{"compound": "Ga5IrSi3O15", "space_group": "P21/m", "method": "DFT-HSE06", "heat of formation [eV atom⁻¹]": -2.14}
{"compound": "Se4SnTe8Zn11", "space_group": "P1", "method": "r²SCAN+rVV10", "volume [Å^3/atom]": 26.8}
{"compound": "V4Ru2Pt3", "space_group": "I4/mmm", "method": "DFT-r2SCAN", "heat of formation [eV atom⁻¹]": -0.41}
{"compound": "ordered In0.5Ga0.5S", "space_group": "R3m", "method": "DFT-HSE06", "calculated smallest valence-to-conduction band separation at the same k-point [eV]": 2.39, "calculated band gap with SOC [eV]": 2.37, "D_calc [g cm⁻³]": 3.83, "E_compound − E_competing phases [meV/atom]": 36}
{"compound": "AlO3Rb3", "space_group": "P-1", "system": "(1 1 1) facet", "method": "DFT-r2SCAN", "specific surface energy [J/m²]": 0.38}
{"compound": "AlSiCN", "space_group": "P3m1", "method": "DFT-r2SCAN", "bulk modulus B [GPa]": 217}
{"compound": "Ba2Ir3Ni4Y2", "space_group": "C2/m", "method": "DFT-r2SCAN", "modulus of rigidity [GPa]": 23, "Young modulus [GPa]": 59}
{"compound": "Al4Be4CaN8Sr", "space_group": "P4/m", "method": "an estimate of Ce³⁺'s light (PBEsol ΔSCF and a learned potential's force constants)", "estimated Stokes shift for trivalent cerium [eV]": 0.17, "estimated bandwidth of each component of the Ce³⁺ emission doublet at room temperature [meV]": 173}
{"compound": "Hf2In", "space_group": "P6_3/mmc", "system": "(10-13) facet", "method": "DFT-r2SCAN", "specific surface energy [J/m²]": 1.55}
{"compound": "Al9Co2Sr", "space_group": "P6/mmm", "system": "elements: metals", "method": "DFT-r2SCAN", "lowest antisite pair formation energy [eV]": 3.66}
{"compound": "As4Ca4Sn", "space_group": "P-42_1c", "method": "DFT-HSE06", "calculated energy gap [eV]": 1.34}
{"compound": "AcCoC2", "space_group": "Amm2", "method": "DFT-r2SCAN", "remark": "the magnetic order is undecided", "largest site-resolved magnetic moment [μB]": 0.24, "magnetisation μ0M [T]": 0.00, "absolute DOS spin polarization at EF [%]": 0.00, "lowest energy among non-FM spin configurations, referenced to FM [meV per magnetic atom]": 0.0}